Computed values

r²SCAN gives V3Ta5 in P4/mmm (-1% (001) biaxial strain) (remark: doubtful) a strain-induced change in total energy of 2.763 meV atom⁻¹.
PBE0 gives Cd2Zn3S3Se2 in R3m (+1.6% strain applied along the [0001] axis) a calculated bandgap of 2.87 eV.
GGA-PBEsol predicts that Zn3MnO4 in Pmmm has a Debye characteristic temperature from elastic data of 467.7 K.
PET-OMat-S (machine-learned potential) gives TiWPtSi3 in Amm2 a K_0 of 158 GPa.
r²SCAN gives ZrHfN2 in P3m1 (using the ZrTiN2 cell parameters) a D(E) averaged from about 0.4 eV below to about 0.4 eV above E_F of 0.262 states/eV per atom.
HSE predicts that MgZnGeSiAs4 in I-4 (+1.2% strain applied along the [110] axis) has a lattice parameter a of 5.805 Å, a lattice parameter c of 11.02 Å, a ρ of 4.385 g/cm³, a nearest-neighbor distance averaged over all atoms of 2.420 Å, a minimum first-shell distance around Si of 2.366 Å and a largest Si–ligand distance in the first coordination shell of 2.373 Å.
GGA-PBEsol gives HfFeRhIn in P-42m a calculated bandgap of 0.00 eV.
r²SCAN+D3(BJ) gives CO2 in P42/mnm (at 1 GPa) (remark: doubtful: two programs disagree under rVV10) a harmonic mean of the directional hole effective masses of 2.691 m_e.
PBEsol+SOC predicts that Au2PbGa2 in P6_3/mmc (remark: doubtful) has a D(E) averaged from about 0.2 eV below to about 0.2 eV above E_F of 0.365 states/eV per atom.
Experiment gives unstrained HfO2 (phase not stated) a smallest direct gap of 5.9 eV. B1WC predicts that HfO2 in Pca21 (-2.25% uniaxial strain along [001], other dimensions held) has a calculated lowest direct bandgap of 6.116 eV.
SevenNet-l3i5 (machine-learned potential) gives HfZr2PdNi3P4 in Pm a VRH shear modulus G of 57.89 GPa, a polycrystalline Young's modulus (Hill) of 152.8 GPa, a ν_VRH of 0.320, a longitudinal sound velocity v_l (polycrystalline) of 5.375 km/s, a polycrystalline shear wave velocity of 2.764 km/s and a Debye characteristic temperature from elastic data of 371.3 K.
r²SCAN+SOC gives ZrSn in Cmcm a D(E) averaged from about 0.2 eV below to about 0.2 eV above E_F of 0.461 states/eV per atom and a Fermi velocity averaged over the Fermi surface of 3.592 10⁵ m/s.
HSE predicts that KPH in P1 (+1.5% strain applied along the [100] axis) has a calculated lowest direct bandgap of 2.911 eV.
MEAM (force field) predicts that L12 TiPd3 in Pm-3m (+2.4% biaxial strain in the (111) plane, other dimensions held) has a strain-induced change in total energy of 20.12 meV atom⁻¹ and a mean in-plane stress σ_∥ (positive = tensile) of 8.384 GPa.
In experiments on unstrained Ba3NiNb2O9 (P-3m1), the ordered moment is 1.81 μB (for Ni, 2 K, neutron powder diffraction). BEEF-vdW predicts that barium nickel niobate in P-3m1 (-0.75% strain applied along the [11-20] axis) has a largest on-site spin moment of 1.589 μB.
AM05 gives Mn4FePtPd4 in P4mm (remark: not the ground state) a net spin moment of 2.07 μB per atom.
GGA-PBEsol gives Ag2InH5 in Cmcm an average volume per atom of 11.5 Å3/atom.
r²SCAN gives Ca2Cu3Ga in R-3m a D(E) averaged from about 0.2 eV below to about 0.2 eV above E_F of 0.512 states/eV per atom, a VRH shear modulus G of 31.35 GPa, a polycrystalline Young's modulus (Hill) of 81.73 GPa, an elastic stiffness coefficient c11 of 120.8 GPa, an elastic stiffness coefficient c12 of 46.97 GPa and an elastic stiffness coefficient c13 of 43.49 GPa.
HLE17 gives yttrium(III) chloride in Pmmn a calculated lowest direct bandgap of 4.542 eV.
PET-OMat-S (machine-learned potential) gives TaCoNiAl in F-43m a VRH shear modulus G of 38.19 GPa, a polycrystalline Young's modulus (Hill) of 107.6 GPa, an elastic stiffness coefficient c11 of 215.9 GPa, an elastic stiffness coefficient c12 of 186.5 GPa, an elastic stiffness coefficient c44 of 70.71 GPa and a ν_VRH of 0.409.
SG4 gives Ba2C2I in C2/c (remark: doubtful: it includes the strain energy of another functional's geometry) a formation energy from the elements of -0.57 eV per atom.
In experiments on La2Si2O7 (phase not stated), the refractive index is 1.752 (at 589 nm, least principal value). GGA-PBEsol predicts that H-type La2Si2O7 in P-1 has a lowest zone-centre optic mode frequency (negative when imaginary) of 47.92 cm^-1, an ε_∞ (isotropic average) of 3.760 and a mean long-wavelength refractive index of 1.939.
LDA gives MgRuCo2C in P4/mmm (-1.5% (001) biaxial strain) a D(E) averaged from about 0.2 eV below to about 0.2 eV above E_F of 0.917 states/eV per atom, a largest on-site spin moment of 0.000 μB, a strain-induced change in total energy of 8.504 meV atom⁻¹ and a mean in-plane stress σ_∥ (positive = tensile) of -8.818 GPa.
GGA-PBEsol predicts that Sc4RhNi2Ga in R-3m has an average volume per atom of 16.3 Å3/atom.
HSE gives BaAu4Sb2 in R-3m (using the SrAu4Sb2 cell parameters) a calculated bandgap of 0.00 eV.
GGA-PBEsol predicts that BeSe2 in P6_3/mmc (at a pressure of 2 GPa) has an average volume per atom of 18.1 Å3/atom.
r²SCAN gives CaCoCuSi2 in I-4m2 a lattice parameter a of 3.970 Å, a lattice parameter c of 9.770 Å, a ρ of 4.717 g/cm³ and a nearest-neighbor distance averaged over all atoms of 2.468 Å.
SOGGA gives AuCu2InSn4 in P-3m1 (remark: doubtful: it includes the strain energy of another functional's geometry) a formation energy from the elements of -0.08 eV per atom.
HSE06+D3 predicts that C2HgN2Se2 in P21/c has a calculated bandgap of 3.33 eV.
r²SCAN+D3(BJ) gives CH3Cl in P21/c a calculated lowest direct bandgap of 5.845 eV.
WC gives Pb2Lu2O5 in P4/mmm (on the lattice of Ba2Lu2O5) an effective mass of electrons of 0.25 m_e.
HSE06+D3 gives BPH5Br in Cmc2_1 a calculated bandgap of 6.04 eV.